First-principles data

formula	symmetry	case	experiment	functional	remark	formation energy [eV atom⁻¹]
ordered Sn₀.₂₅Ge₀.₂₅Si₀.₅O₂	C2, No. 5	-	-	SevenNet-l3i5+D3(BJ) (machine-learned potential)	-	-2.11
Bi₂Ca	Cmcm, No. 63	-	-	r²SCAN+rVV10	doubtful: it includes the strain energy of another functional's geometry	-0.62
Ga4AlP2As3	R3m	-	-	DFT (PBE)	doubtful: it includes the strain energy of another functional's geometry	-0.38
YRe2SiC	Cmcm	-	-	PET-OMat-S (machine-learned potential)	-	-0.48
Ta₆CN₂	P-31m, No. 162	-	-	r2SCAN meta-GGA	-	-0.92
ordered In₀.₅Ga₀.₅P₀.₅Sb₀.₅	Cm, No. 8	-	-	WC	-	-0.14
NiTiGe	Pnma, No. 62	-	-	vdW-DF-C09	doubtful: it includes the strain energy of another functional's geometry	-0.70
NbSnPtSe2S4	-	sheet	-	SCAN	doubtful: it includes the strain energy of another functional's geometry	-0.58
YAlN2	R3m	-	-	SevenNet-0 (machine-learned potential)	-	-1.21
Ca2N	R-3m	-	-	r2SCAN meta-GGA	doubtful: it includes the strain energy of another functional's geometry	-0.90
BAs	P-6m2	-	-	MACE-MPA-0 (machine-learned potential)	doubtful: it includes the strain energy of another functional's geometry	0.40
ordered AlP₀.₅As₀.₅	Pm, No. 6	-	-	TPSS	doubtful: it includes the strain energy of another functional's geometry	-0.56
Sr2F3Cl	R3m	-	-	PET-MAD-S 1.6 (machine-learned potential)	-	-3.88
ilmenite NaSbO₃	R-3, No. 148	-	-	r2SCAN meta-GGA	-	-1.86
ordered HfZr₁.₅Ti₀.₅CN₂	Amm2, No. 38	-	-	PET-OMat-S (machine-learned potential)	-	-1.52
W2NbC3	Cm	-	-	r2SCAN meta-GGA	-	-0.22
ordered Sn₀.₅Si₀.₅O₂	P-42₁m, No. 113	-	-	PBE+D3	doubtful: it includes the strain energy of another functional's geometry	-1.96
Ni₂Mo₃	C2/m, No. 12	-	-	DFT-LDA	doubtful: it includes the strain energy of another functional's geometry	-0.01
TaTiGe₂Si₂	C2, No. 5	-	-	PET-OMAD-S (machine-learned potential)	-	-0.51
beta-NaS	-	-	formation enthalpy = -398 kJ/mol for Na2S2 (powder, 298.15 K, experimental value quoted from the National Bureau of Standards tables)	DFT (PBEsol)	-	-0.85
ordered Hf₀.₅Zr₀.₅Se₀.₅S₂.₅	Pm, No. 6	2D form, 1 ML	-	SevenNet-l3i5+D3(BJ) (machine-learned potential)	-	-1.26
1T-TaS₂	-	2D form, 1 ML	-	PBE+D3(BJ)	-	-1.06
VTi₂ZrC₂N₂	P2/m, No. 10	-	-	MACE-MPA-0 (machine-learned potential)	-	-1.19
VHfB₄	Immm, No. 71	-	-	DFT (PBEsol)	doubtful: it includes the strain energy of another functional's geometry	-0.88
TeSe₃	Im-3m, No. 229	-	-	PET-OMAD-S (machine-learned potential)	-	0.06
NiPtCo₂Si₄	Pm, No. 6	-	-	DFT-LDA	-	-0.68
ordered Nb₀.₅Ta₀.₅S₁.₅Se₀.₅	Pm, No. 6	-	-	PET-MAD-S 1.6 (machine-learned potential)	doubtful: it includes the strain energy of another functional's geometry	-1.14
high-temperature tetragonal NbPO₅	-	-	-	LAK	-	-2.82
ordered HfSn₀.₂₅Ge₀.₂₅Si₀.₅O₄	P-4m2, No. 115	-	-	r2SCAN meta-GGA	doubtful: it includes the strain energy of another functional's geometry	-3.12
ordered Sr₀.₅Ca₀.₅H₂	Pmn2₁, No. 31	-	-	DFT (PBE)	-	-0.53
Ga₃As₂Sb	Imm2, No. 44	-	-	revTPSS	doubtful: it includes the strain energy of another functional's geometry	-0.22
ordered Sn₀.₅Ge₀.₅N	Ima2, No. 46	-	-	r²SCAN+rVV10	doubtful: it includes the strain energy of another functional's geometry	-0.07